We ran BLYP on Ru3Co intermetallic [Pmm2] and found that its net magnetic moment is 0.15 μB per atom.
We ran GGA-PBEsol on the hafnium niobium titanium oxide HfNb2TiO8 [Cmm2] (-3% uniaxial strain along [001]) and found that its energy relative to the unstrained cell is 9.075 meV/atom and its uniaxial stress, positive in tension is -7.696 GPa.
When the hafnium vanadium tantalum silicide Hf4VTa5Si6 [P3] is calculated with PET-OMAD-S (machine-learned potential), the elastic constant C44 is 60.72 GPa.
When PdNi2 [I4/mmm] is calculated with GGA-PBEsol (remark: without LO-TO splitting), the highest zone-center phonon frequency is 260 cm⁻¹.
We ran PET-MAD-S 1.6 (machine-learned potential) on KRbAs2F12 [P-1] (remark: without LO-TO splitting) and found that its highest zone-center phonon frequency is 730 cm⁻¹.
When Sn2Ge2SSe3 [R-3m] is calculated with LDA, the formation energy is -0.34 eV per atom.
Experiment gives NiCl2 (R-3m) an ordered moment of 2.11 μB (for Ni). When CdCl2-type NiCl2 is calculated with LDA (VWN)+U, the largest spin moment on one atom is 1.683 μB.
We ran MACE-MPA-0 (machine-learned potential) on KBiHf2O6 [P4/mmm] and found that its elastic constant C44 is 39.85 GPa, its Poisson's ratio (Hill average) is 0.328, its longitudinal speed of sound in a polycrystal is 5.532 km/s, its transverse speed of sound in a polycrystal is 2.797 km/s and its elastic Debye temperature is 386.7 K.
We ran PET-MAD-S 1.6 (machine-learned potential) on the cadmium mercury zinc selenide Cd3HgZn2Se6 [P3m1] and found that its formation energy is -0.69 eV per atom.
When Cu2GePAs [P4mm] is calculated with SCAN (remark: doubtful), the density of states within about 0.2 eV of the Fermi level is 0.345 states/eV per atom.
When ordered Sn0.2Si0.3Ge0.5 [I-4m2] (-1.2% biaxial strain in the (001) plane) is calculated with rSCAN, the mean in-plane stress, positive in tension is -1.632 GPa.
When AuI [P63mc] is calculated with GGA-PBEsol (remark: doubtful), the mean distance to the nearest neighbour is 2.749 Å and the lattice constant c is 7.308 Å.
As measured, Sb2Te3 (R-3m) has a volume of 31.97 Å³/atom (302 K, diffraction). When β-Sb2Te3 is calculated with PBE+D3, the volume is 33.7 Å³ per atom.
Experimentally, Ga0.75Al0.25N (alloy, P63mc) has a band gap of 3.95 eV (film, 106 nm, 300 K, spectroscopic ellipsometry). We ran vdW-DF-C09 on ordered Ga0.75Al0.25N [Pm] (-1.2% uniaxial strain along [010]) and found that its theoretical smallest direct gap is 2.442 eV.
When the lead iron tantalum oxide Pb2FeTaO6 [Pmm2] (+2% biaxial strain in the (010) plane) is calculated with PET-OMat-S (machine-learned potential) (remark: not the ground state), the energy relative to the unstrained cell is 6.596 meV/atom and the mean in-plane stress, positive in tension is 3.635 GPa.
When TiSiC2 [P3m1] is calculated with r²SCAN, the bulk modulus is 192 GPa.
When SnGeTiSiO8 [Imm2] is calculated with HSE, the theoretical band gap is 3.68 eV.
When θ-Al2O3 [C2/m] (+1.5% uniaxial strain along [010]) is calculated with GGA-PBEsol, the mean electron effective mass is 0.36 electron masses.
We ran MACE-MPA-0 (machine-learned potential) on GaNaSeTe [P4mm] (remark: without LO-TO splitting) and found that its highest zone-center phonon frequency is 135 cm⁻¹.
We ran GGA-PBEsol on Co3GeSi2 [Cmmm] (+1% biaxial strain in the (010) plane) and found that its longest distance from Si to its first shell of neighbours is 2.833 Å and its strain normal to the (010) plane is -1.240 %.
When InAsO4 [P3121] is calculated with GGA-PBEsol, the lattice constant a is 5.073 Å, the lattice constant c is 12.17 Å, the density is 4.662 g/cm³ and the mean distance to the nearest neighbour is 1.768 Å.
We ran rSCAN on ω-Ti and found that its density of states within about 0.2 eV of the Fermi level is 0.810 states/eV per atom and its mean Fermi velocity is 2.396 10⁵ m/s.
When the silver chromium manganese oxide Ag2CrMn3O8 [R-3m] is calculated with PBE+U, the net magnetic moment is 0.93 μB per atom.
We ran MACE-MPA-0 (machine-learned potential) on Ir3In intermetallic [Pm-3m] (remark: without LO-TO splitting) and found that its highest zone-center phonon frequency is 175 cm⁻¹.